1. CrSbO3 (Pnma, no. 62): r²SCAN+U V/N 11 Å³/atom
2. EuOs3B2 (P6/mmm, no. 191): r²SCAN V/N 14 Å³/atom
3. NiMnS2 (Pna21): r²SCAN+rVV10 largest atomic magnetic moment 4.00 Bohr magnetons, net magnetization 0.47 T, lowest energy among non-FM spin configurations, referenced to FM 40 meV per magnetic atom
4. La2PtSn6 (Cmmm): r²SCAN net magnetic moment μ 0.0 μB/atom
5. GdIrGe2 (Immm): r²SCAN net magnetic moment μ 0.0 μB/atom
6. KAuSe (P-6m2): r²SCAN+rVV10 ΔE_f -0.7 eV atom⁻¹
7. CuCd2InSe4 (Cm, no. 8): r²SCAN+rVV10 relative contribution of selenium p orbitals to the density of states at the Fermi energy 48 %
8. CrTiSiO5 (C2/c, no. 15): r²SCAN+U largest atomic magnetic moment 2.39 Bohr magnetons, net magnetization 0.00 T, lowest energy among non-FM spin configurations, referenced to FM -111.5 meV per magnetic atom
9. TiCo2Zn (Fm-3m, no. 225): PBE V/N 12 Å³/atom
10. Ag7Br9 (Imm2, no. 44): HSEsol calculated E_g 0.0 eV
11. RbSb (P212121, no. 19): r²SCAN+rVV10 V/N 42 Å³/atom [measured: volume 42.17 Å³/atom (diffraction)]
12. La2Fe2Co12Zn3 (R32, no. 155): r²SCAN net magnetic moment μ 1.3 μB/atom